Computed values

When PtPd3Si4 [#146] is calculated with r2SCAN, the density of states N(E) averaged over approximately E_F ± 0.2 eV is 0.320 states/eV per atom. When alpha-beryllium bromide (-3.6% axial strain in the [001] direction) is calculated with LDA, the V/N is 23.6 Å³/atom. Experiment gives unstrained BeBr2 (Ibam) a volume of 26.77 Å³/atom (diffraction). When zinc-blende InAs [F-43m] (-4.5% biaxial strain in the (001) plane) is calculated with PBEsol, the calculated band gap E_g is 0.00 eV. In the lab, unstrained InAs (cubic, F-43m) shows a band gap of 0.36 eV (300 K). When GeC (germanium carbide) [#194] is calculated with GFN1-xTB (tight binding) (remark: doubtful: it relaxed to a cell whose proportions differ from the given one's by over 8%), the m_h* (harmonic average over directions) is 0.748 m0.